{"formula": "anatase TiO2", "sg": "I4_1/amd, tetragonal", "observed": "band gap = 3.2 eV (anatase, bulk)", "xc": "PBE", "calculated bandgap [eV]": 2.16}
{"formula": "(100) Cs3BrI2 surface", "sg": "Cmmm, orthorhombic", "case": "15.7 Å film", "xc": "PBE0@PBE", "calculated bandgap [eV]": 5.05}
{"formula": "B3 AlP", "observed": "band gap = 2.45 eV (zincblende, 298 K, indirect)", "xc": "r²SCAN", "calculated bandgap [eV]": 1.94}
{"formula": "sodium silver chloride (Na3Ag2Cl5)", "sg": "Immm, orthorhombic", "case": "(010) face, 8.3 Å film", "xc": "PBE0+D3(BJ)", "calculated bandgap [eV]": 4.34}
{"formula": "Si", "sg": "Ia-3", "case": "(110) surface, 9.3 Å film, hydrogen-capped", "observed": "bulk Si (Ia-3): band gap = 0.03 eV (far-infrared transmission)", "xc": "r²SCAN", "calculated bandgap [eV]": 0.77}
{"formula": "CdSnI3Br", "sg": "Cm, monoclinic", "case": "atomically thin sheet, 2 layers", "xc": "PBE0@PBE", "calculated bandgap [eV]": 3.11}
{"formula": "(010) CoNiGeSi surface", "sg": "Pmn2_1, orthorhombic", "case": "16.0 Å film", "xc": "AM05", "calculated bandgap [eV]": 0.00}
{"formula": "ordered HfSn0.5Si0.5O4", "sg": "I-4m2, tetragonal", "xc": "PBE", "calculated bandgap [eV]": 3.56}
{"formula": "body-centered tetragonal ZnO", "observed": "ZnO (hexagonal, P63mc): band gap = 3.3 eV", "xc": "PBE", "calculated bandgap [eV]": 0.74}
{"formula": "AgCuAl2", "sg": "P-6m2", "xc": "PBE", "calculated bandgap [eV]": 0.00}
{"formula": "TiNbSi2", "sg": "Cmmm", "case": "(010) surface, 6.7 Å film", "xc": "LDA", "calculated bandgap [eV]": 0.00}
{"formula": "Rb4GeS4", "sg": "P-43m", "xc": "PBE", "calculated bandgap [eV]": 2.19}
{"formula": "Li2CuAgGa4S8", "sg": "Amm2, orthorhombic", "xc": "rSCAN", "calculated bandgap [eV]": 1.53}
{"formula": "Cd3STe2", "sg": "P31m, trigonal", "xc": "HSE06@PBE", "calculated bandgap [eV]": 1.05}
{"formula": "(100) CaPbB4C4 surface", "sg": "I422, tetragonal", "case": "5.4 Å film", "xc": "GLLB-SC", "calculated bandgap [eV]": 1.67}
{"formula": "Na2BiSbO6", "sg": "R3, rhombohedral", "xc": "r²SCAN", "calculated bandgap [eV]": 2.15}
{"formula": "chromium oxide (CrO2)", "case": "(001) surface slab, about 7 Å thick, with Se for the outermost O", "xc": "WC", "calculated bandgap [eV]": 0.00}
{"formula": "SnGeSTe", "sg": "R3m", "case": "(11-20) surface, 6.2 Å film", "xc": "PBE", "calculated bandgap [eV]": 0.38}
{"formula": "(11-20) ordered In0.5Ga0.25Al0.25N surface", "sg": "P3m1, trigonal", "case": "6.7 Å film", "xc": "HSE06@PBE", "calculated bandgap [eV]": 1.78}
{"formula": "Pb3GeSe4", "sg": "I4/mmm, tetragonal", "xc": "LDA", "calculated bandgap [eV]": 0.00}
{"formula": "SnGe2Sb6Te12", "case": "sheet", "xc": "PW91", "calculated bandgap [eV]": 0.67}
{"formula": "(0001) beta-Sn3N4 surface", "case": "6.9 Å film", "observed": "bulk Sn3N4 (γ, spinel, Fd-3m): band gap = 1.55 eV", "xc": "PBEsol", "remark": "doubtful: the cells may differ in a second way, such as a distortion that only some of them made, so their differences needn't come from the stated change", "calculated bandgap [eV]": 0.21}
{"formula": "(100) θ-Al2O3 surface", "case": "11.6 Å film", "observed": "bulk Al2O3 (θ, C2/m): band gap = 7.4 eV", "xc": "PBE", "calculated bandgap [eV]": 4.26}
{"formula": "niobium tantalum silicide (NbTa2Si6)", "sg": "C222, orthorhombic", "xc": "WC", "calculated bandgap [eV]": 0.00}